DFT results

Formula  Symmetry  Case  Method  Remark  Result  experiment
LaYPd₂In₄(010)  Amm2  9.1 Å slab  DFT-PBEsol  -  work function Φ 3.92 eV  -
Li3NdBi2  P-3m1  (10-10) surface, 8.1 Å film  PBEsol+SOC  -  work function Φ 3.61 eV  -
CaMgNbN₃  C2  -  hybrid DFT (HSE06)  -  calculated band-gap energy 2.20 eV  -
Ti₂AlC MAX phase  -  Bi on the Ti site (Bi_Ti), 1 out of 16  MS1  doubtful: it includes the strain energy of another functional's geometry  substitutional energy 5.24 eV  -
SbP  R3m  2D sheet, N = 3 layers  DFT (LDA)  doubtful  work function Φ 4.13 eV  -
Y₈Cu₅AuZn₂  I4/mmm  -  hybrid DFT (HSE06)  doubtful: it includes the strain energy of another functional's geometry  ΔE_f -0.37 eV per atom  -
FeTi2Si2  C2/m  -  DFT-PBEsol  -  ΔE_f -0.80 eV per atom  -
Hf2S  P63/mmc  -  DFT (r2SCAN)  -  length of lattice vector a 3.381 angstrom; unit cell dimension c 11.74 angstrom  a = 3.37, c = 11.79 Å (X-ray diffraction)
CaAlAsO  P6₃mc  neutral Ar in an interstitial position (Arᵢ), 32-atom supercell, elemental reference states  hybrid DFT (HSE06)  doubtful: it includes the strain energy of another functional's geometry  energy of formation 4.09 eV  -
Ca₄LaSe₅  -  film, in (001) orientation,, roughly 15 Å in thickness, a {100} face of the cubic parent, outermost calcium substituted with strontium  DFT (r2SCAN)  -  near-Fermi-level density of states (DOS, window half-width ≈ 0.2 eV) 0.152 states/eV per atom  -
Sc₅Ge₂Te₂  Cmce  neutral Sc-on-Ge antisite (Sc_Ge), 36-atom simulation cell  r²SCAN+D3(BJ)  -  near-Fermi-level density of states (DOS, window half-width ≈ 0.4 eV) 0.822 states/eV per atom  -
xenotime-type ScAsO₄  -  -  DFT-PBEsol  -  ΔE_f -2.27 eV per atom  -
Tl2PdClBr3  Amm2  (010) surface, 10.1 Å film  PET-OMat-S (machine-learned potential)  -  γ_surf 0.11 J/m2  -
Ir₂SbAsS₂  P2₁  -  DFT (r2SCAN)  -  V/N 17.6 Å³ per atom  -
Sc₃Zn₄Al₂(110)  C2/m  7.7 Å slab  hybrid DFT (HSE06)  -  near-Fermi-level density of states (DOS, window half-width ≈ 0.2 eV) 0.560 states/eV per atom  -
BeOsSi  I4mm  (100) surface, 8.9 Å film  DFT (r2SCAN)  -  mean nearest-neighbour distance 2.361 angstrom; slab thickness d between the centres of the outermost atoms 7.331 angstrom; minimum interatomic distance 2.264 angstrom  -
Ti₆Ir₇Al₁₆  Fm-3m  Mn on the Ir site (Mn_Ir) (site 1 of 2), 1 out of 7  mBEEF  doubtful: it includes the strain energy of another functional's geometry  substitutional energy 2.85 eV  -
La₃YGa₄  P4/mmm  -  DFT (LDA)  -  near-Fermi-level density of states (DOS, window half-width ≈ 0.4 eV) 0.637 states/eV per atom  -
Mg₂₅Mn₂Se₂₇  I-4m2  intermediate pair  DFT-PBEsol  -  total spin moment per cell 10 μ_B; maximum local spin moment 4.254 μ_B; pair interaction energy (negative = attractive) -0.004 eV  -
Mg₂BeCdS₄  R3m  Ag on the Cd site (Ag_Cd) (site 1 of 2), 1 out of 6  DFT (r2SCAN)  -  length of lattice vector a 3.876 angstrom; unit cell dimension c 77.80 angstrom; average of the 4 shortest interatomic distances from the doping site 2.468 angstrom; relative change in volume per atom -0.562 %  -
SrCa₂MgAu₄  R-3m  -  r²SCAN+SOC  -  near-Fermi-level density of states (DOS, window half-width ≈ 0.4 eV) 0.465 states/eV per atom  -
LuB₂C(010)  Pbam  13.5 Å slab  hybrid DFT (HSE06)  -  work function Φ 3.63 eV  -
Y₆C₂NTe₃(010)  C2/m  11.3 Å slab  DFT (r2SCAN)  -  mean nearest-neighbour distance 2.539 angstrom; slab thickness d between the centres of the outermost atoms 10.54 angstrom; minimum interatomic distance 2.281 angstrom  -
Hf2ZrRhAu2Al3  Amm2  (010) surface, 17.4 Å film  hybrid DFT (HSE06)  -  near-Fermi-level density of states (DOS, window half-width ≈ 0.2 eV) 0.369 states/eV per atom  -